Q: What does DFT-PBEsol give for intermetallic AuCuIn2Sn4 (space group P3m1) (remark: doubtful)?
A: The electronic density of states near the Fermi level (within about 0.2 eV) is 0.378 states/eV per atom.

Task: estimate the hybrid DFT (HSE06) result for delafossite GaCuO2 (+0.75% uniaxial deformation along [11-20]).
Answer: conduction-band effective mass 0.46 m₀

Task: estimate the hybrid DFT (HSE06) result for CaAg2SnS4 (calcium silver tin sulfide) (space group I-42m).
Answer: calculated energy gap 2.2 eV

Task: estimate the DFT-PBEsol result for Ag4Au5Pd (space group P2/m).
Answer: electronic density of states near the Fermi level (within about 0.2 eV) 0.305 states/eV per atom, modulus of rigidity (Hill average) 36.77 GPa, isotropic Young's modulus in the Voigt–Reuss–Hill (VRH) scheme 102.2 GPa, Poisson's ratio νH in the Hill approximation 0.390, polycrystalline longitudinal elastic wave velocity vl 3.654 km s⁻¹ and speed of sound (shear waves, polycrystal) 1.550 km s⁻¹

Q: What does DFT-PBEsol give for K5PdAgO2 (potassium palladium silver oxide) (space group P4/mmm)?
A: The average volume per atom is 29 Å³ per atom.

Q: What does hybrid DFT (HSE06) give for UGeS (space group I4/mmm) (remark: doubtful)?
A: The modulus of rigidity (Hill average) is 72.34 GPa, the isotropic Young's modulus in the Voigt–Reuss–Hill (VRH) scheme is 177.9 GPa, the C11 is 206.1 GPa, the C12 is 73.13 GPa, the C13 is 58.38 GPa and the C33 is 195.8 GPa.

Q: What does r2SCAN+D3(BJ) give for CISb (space group Pmmn)?
A: The conduction-band effective mass is 0.68 m₀.

Q: What does DFT (r2SCAN) give for intermetallic Ba2AgAuIn (space group Imm2) (+2.4% uniaxial deformation along [010])?
A: The electronic density of states near the Fermi level (within about 0.2 eV) is 0.657 states/eV per atom, the strain energy per atom is 1.818 meV atom⁻¹ and the uniaxial tensile stress (negative in compression) is 0.854 GPa.

Task: estimate the hybrid DFT (HSE06) result for intermetallic TaWCu2Rh2 (space group Imm2).
Answer: calculated energy gap 0.0 eV

Task: estimate the SOGGA result for Al8Rh2Eu2SiGe3 (space group I4mm).
Answer: total magnetic moment per atom 0.9 Bohr magnetons per atom

Q: What does hybrid DFT (HSE06) give for IrN2 (iridium nitride) (space group P2_1/c)?
A: The shortest Ir nearest-neighbour distance is 2.036 Å and the first-shell Ir bond distance (max.) is 2.110 Å.

Task: estimate the hybrid DFT (HSE06) result for intermetallic Au2AgIn (space group I4/mmm).
Answer: formation energy from the elements -0.2 eV/atom

Task: estimate the DFT (LDA) result for intermetallic Ru2FeAl (space group Fm-3m) (remark: not the ground state).
Answer: Poisson's ratio νH in the Hill approximation 0.284, polycrystalline longitudinal elastic wave velocity vl 6.714 km s⁻¹, speed of sound (shear waves, polycrystal) 3.689 km s⁻¹ and θD^el 527.7 K

Q: What does hybrid DFT (HSE06) give for CaPtGe2 (space group R-3m) (on the lattice of BaPtGe2)?
A: The calculated energy gap is 0.0 eV.

Task: estimate the r2SCAN+rVV10 result for FeC4O4 (space group Ibam) (+2% uniaxial deformation along [100]).
Answer: average strain perpendicular to the loading direction -0.270 %

Task: estimate the OFR2 result for Y4Te3S4 (space group C2/m) (remark: doubtful: it includes the strain energy of another functional's geometry).
Answer: formation energy from the elements -1.9 eV/atom

Task: estimate the DFT-PBEsol result for NbO2 (space group Fm-3m).
Answer: B0 286 GPa
As measured, NbO2 (I41/a) has a bulk modulus of 235 GPa.

Q: What does DFT-PBEsol give for ScTaCoSi2 (scandium tantalum cobalt silicide) (space group C2/m) (same cell size and shape as ScZrCoSi2)?
A: The electronic density of states near the Fermi level (within about 0.2 eV) is 0.724 states/eV per atom.

Task: estimate the r2SCAN+D3(BJ) result for C8H9NOS (space group P-1) (at 1.5 GPa).
Answer: average volume per atom 9 Å³ per atom
In the lab, C8H9NOS (P-1) at ambient pressure shows a volume of 10.35 Å³/atom (223 K, diffraction).

Q: What does DFT (r2SCAN) give for Ge3S2Te4 (space group P3m1) (at 4 GPa)?
A: The electronic density of states near the Fermi level (within about 0.2 eV) is 0.544 states/eV per atom.

Q: What does DFT-PBEsol give for intermetallic Nb2Ti3Mo4 (space group P-3m1)?
A: The average volume per atom is 16 Å³ per atom.

Task: estimate the DFT (r2SCAN) result for Zr4N (zirconium nitride) (space group Cmce).
Answer: lattice parameter a 6.468 Å, cell parameter along the b axis 11.49 Å, cell length c 5.257 Å, calculated density 6.441 g/cc and mean distance to the closest neighbouring atom 2.254 Å

Q: What does PET-OMat-S (machine-learned potential) give for Mn4CuTe8 (manganese copper telluride) (space group F-43m) (remark: without LO-TO splitting)?
A: The highest optical phonon frequency at Γ is 218 1/cm.

Task: estimate the DFT-PBEsol result for GaNiSi2O6 (space group R3) (R3 ordered phase, 46% dissimilar pairs).
Answer: total magnetic moment per atom 0.1 Bohr magnetons per atom